Calculated properties

Crystal; Symmetry; Theory; Cell volume per atom [Å³/atom]; experiment
Li (lithium); Cmcm; LDA; 18.6; Li (Im-3m): volume = 21.61 Å³/atom (293 K, diffraction)
Al6AsP2Sb3; Cm; PET-OMAD-S (machine-learned potential); 24.8; -
gahnite (zinc aluminate); -; rSCAN; 9.4; volume = 9.44 Å³/atom (diffraction)
CrB-type strontium monosilicide; -; PBE; 27.8; volume = 27.64 Å³/atom (diffraction)